| Crystal | Symmetry | System | lab value | Theory | Calculated bandgap energy [eV] |
|---|---|---|---|---|---|
| spinel cadmium aluminate | No. 227 | under +3% shear between [110] and [001] | - | GW (G₀W₀@HSE06) | 5.19 |
| CuAu-ordered silver indium sulfide | - | - | AgInS2 (phase not stated): band gap = 1.9 eV | GW (G₀W₀@HSE06) | 1.56 |
| chalcopyrite CuAlSe2 | I-42d | - | band gap = 2.65 eV (chalcopyrite, 110 K) | PBEsol | 0.93 |
| AsBr3Mg3 | No. 6 | - | - | HSE06 | 2.42 |
| LiMoOsGa | F-43m | - | - | LDA | 0.00 |
| barium titanium nitride BaTiN2 | No. 122 | - | - | RS-DDH | 2.81 |
| Ga2Al3As3Sb2 | Imm2 | +3% biaxial strain in the (001) plane, other dimensions held | - | PBEsol | 0.43 |
| Cd3HgSe2Te2 | No. 38 | - | - | HSE06 | 0.86 |
| B5N3PAs | Imm2 | +0.75% shear strain between [001] and [100] | - | PBEsol | 0.20 |
| tin hafnium oxide Sn3HfO8 | No. 12 | constrained to the Sn3GeO8 lattice | - | optB88-vdW | 2.92 |
| TaP2 (tantalum diphosphide) | No. 2 | - | - | M06-SX | 0.00 |
| BrI7O2Te2 | No. 1 | - | - | HSE06 | 2.11 |
| MgSiO3 | R32 | - | MgSiO3 (enstatite, Pbca): band gap = 8.8 eV (300 K, normal-incidence specular reflectance) | GW (G₀W₀@r2SCAN) | 8.30 |
| LiCd2GaS4 | I-42m | +3% biaxial strain in the (001) plane | - | HSE06 | 2.99 |
| CuGa3P2Te2 | No. 115 | constrained to the CuIn3P2Te2 lattice | - | HISS | 0.87 |
| scandium tin nitride ScSnN | No. 187 | - | - | TPSS | 0.00 |
| lead cadmium tin selenide PbCdSn2Se4 | No. 10 | +1.5% [100] uniaxial strain | - | HSE06 | 0.00 |
| C2KN2Na | No. 26 | - | - | GW (G₀W₀@HSE06) | 9.84 |
| W-Co compound WCo | No. 123 | - | - | PBEsol+SOC | 0.00 |
| orthorhombic perovskite yttrium indium oxide | - | - | YInO3 (P63cm): band gap = 3.8 eV (powder, diffuse reflectance edge) | WC | 2.73 |
| InGa3P3Sb | P3m1 | - | - | HSE06 | 0.31 |
| Cu2S2Se2SiZn | No. 42 | at a pressure of 4 GPa | - | MVS | 1.93 |
| TaNbSi | Fmmm | - | - | r2SCAN | 0.00 |
| YInGaAlAs4 | Pm | - | - | r2SCAN | 0.85 |
| gallium aluminum nitride GaAl2N3 | No. 164 | under +1.2% shear between [0001] and [1-100] | GaAl2N3 (alloy, P63mc): band gap = 4.87 eV (film, optical transmittance and reflectance) | DD-r2SCANH | 4.78 |
| GeS2Sn | No. 12 | - | - | HSEsol | 0.00 |
| CHfN2Ti2 | No. 44 | - | - | HSE03 | 0.00 |
| Br2GaI | No. 194 | -1.5% equibiaxial strain in (11-20), other strain components zero | - | PBEsol | 0.71 |
| As2Ga3InP2 | No. 156 | at a pressure of 4 GPa | - | RS-DDH | 1.43 |
| strontium nitride SrN6 | No. 70 | - | - | optPBE-vdW | 3.68 |
| Pb3O4 (red lead) | No. 55 | under biaxial strain of -1.5% in the (100) plane | unstrained Pb3O4 (red lead, P42/mbc): band gap = 2.14 eV | M06-SX | 2.19 |
| CdZn2Se3 | P3m1 | at 1.5 GPa | - | HISS | 2.34 |